{"compound": "SnGe2O6", "space_group": "C2", "method": "DFT (r2SCAN)", "compression modulus [GPa]": 32}
{"compound": "YSc₂N₃", "space_group": "C2/m, #12", "system": "Al_Sc, 1/10 substitution", "method": "DFT (PBE)", "remark": "doubtful: it includes the strain energy of another functional's geometry", "substitutional energy [eV]": 2.54}
{"compound": "ordered Hg₀.₅Zn₀.₅Te(112̄0) slab", "space_group": "R3m, #160", "system": "t_film = 6.7 Å", "method": "DFT (PBEsol)", "electron affinity χ [eV]": 4.00}
{"compound": "Ga₂AlN₃(112̄0) slab", "space_group": "P3m1, #156", "system": "t_film = 7.9 Å", "method": "DFT (LDA)", "ionization potential (IP) [eV]": 5.91}
{"compound": "ordered Hf₀.₇₅Zr₀.₂₅O₂", "space_group": "Pmm2, #25", "system": "In_Hf (site 1 of 2), 1/6 substitution", "method": "PET-OMat-S+D3(BJ) (machine-learned potential)", "substitutional energy [eV]": 7.98}
{"compound": "MnP-type nickel monosilicide(001) slab", "system": "t_film = 8.4 Å", "method": "DFT (LDA)", "remark": "doubtful: it includes the strain energy of another functional's geometry", "surface energy σ [J/m²]": 2.22}
{"compound": "hexagonal cadmium telluride", "system": "P_Te, 1/18 substitution", "method": "DFT (LDA)", "computed maximum gap around the Fermi energy [eV]": 0.553, "computed electronic gap between occupied and empty levels [eV]": 0.000, "experiment": "CdTe (P63mc): band gap = 1.47 eV (film, UV-Vis absorption)"}
{"compound": "TaMoN₂(101̄0) slab", "space_group": "P3̄m1, #164", "system": "t_film = 5.0 Å", "method": "PET-OMAD-S (machine-learned potential)", "surface energy σ [J/m²]": 1.93}
{"compound": "ordered CdSe₀.₅S₀.₅", "space_group": "P4̄m2, #115", "method": "WC", "cell volume per atom [Å^3/atom]": 26.1}
{"compound": "molybdenum mononitride(112̄0) slab", "space_group": "P6₃/mmc, #194", "system": "t_film = 7.2 Å", "method": "DFT (PBEsol)", "density of states N(E) averaged over approximately E_F ± 0.2 eV [states/eV per atom]": 0.606}
{"compound": "CaPbMo₂O₈", "space_group": "I4̄, #82", "system": "V_O⁰ (site 2 of 2), 24-atom supercell, referenced to the pure elements", "method": "r2SCAN+rVV10", "remark": "doubtful: it includes the strain energy of another functional's geometry", "defect formation energy [eV]": 5.24}
{"compound": "CoNi₂", "system": "(0001) slab, ~12 Å slab cut parallel to {111} of the cubic parent structure, with Pt occupying the outermost Ni sites", "method": "DFT (r2SCAN)", "work function [eV]": 4.97}
{"compound": "HfSnGe2O8", "space_group": "P-1", "method": "SevenNet-l3i5 (machine-learned potential)", "enthalpy of formation [eV per atom]": -2.05}
{"compound": "InBiSb₆Te₁₂", "space_group": "Pm, #6", "method": "rev-vdW-DF2", "E_mix (ref. BiSb₃Te₆ and InSb₃Te₆, both R3m) [meV atom⁻¹]": 1.681}
{"compound": "ScNbSe₄", "space_group": "P2/m, #10", "system": "two-dimensional (2D) nanosheet, layer count 2", "method": "rev-vdW-DF2", "density of states N(E) averaged over approximately E_F ± 0.2 eV [states/eV per atom]": 0.170}
{"compound": "Fe", "space_group": "Fm-3m", "system": "(110) surface, 3.6 Å film", "method": "revPBE", "remark": "doubtful", "density of states N(E) averaged over approximately E_F ± 0.2 eV [states/eV per atom]": 2.264}
{"compound": "ordered In₀.₅Ga₀.₅Se", "space_group": "R3m, #160", "system": "two-dimensional (2D) nanosheet, 1 monolayer", "method": "rVV10", "remark": "doubtful", "electron affinity χ [eV]": 4.69}
{"compound": "AuSb2", "space_group": "Pa-3", "system": "(001) surface, 6.8 Å film", "method": "DFT (r2SCAN)", "density of states N(E) averaged over approximately E_F ± 0.2 eV [states/eV per atom]": 0.613}
{"compound": "BaCuP(112̄0) slab", "space_group": "P6₃/mmc, #194", "system": "t_film = 4.2 Å", "method": "DFT (PBE)", "electron affinity χ [eV]": 1.92}
{"compound": "Be2SeS", "space_group": "P-4m2", "method": "BLYP", "cell volume per atom [Å^3/atom]": 16.4}
{"compound": "ilmenite-type lithium niobate", "space_group": "R3̄, #148", "method": "DFT (r2SCAN)", "modulus of rigidity (Hill average) [GPa]": 40.81, "Hill Young's modulus E_H [GPa]": 106.4, "second-order elastic constant C11 [GPa]": 225.4, "second-order elastic constant C12 [GPa]": 109.5, "second-order elastic constant C13 [GPa]": 19.30, "second-order elastic constant C33 [GPa]": 132.3, "experiment": "LiNbO3 (R3c): shear modulus = 68 GPa, Young's modulus = 170 GPa"}
{"compound": "ordered AlP₀.₅As₀.₅(112̄0) slab", "space_group": "P3m1, #156", "system": "t_film = 9.8 Å", "method": "hybrid DFT (HSE06)", "electron affinity χ [eV]": 3.69}
{"compound": "MgPb2S2Se", "space_group": "C2/m", "system": "neutral Pb vacancy, 30-atom cell, from the pure elements", "method": "PET-MAD-S 1.6 (machine-learned potential)", "defect formation energy [eV]": 1.94}
{"compound": "titanium oxybromide", "space_group": "Pmmn, #59", "system": "two-dimensional (2D) nanosheet, 1 monolayer", "method": "r2SCAN+D3(BJ)", "enthalpy of formation [eV per atom]": -2.43}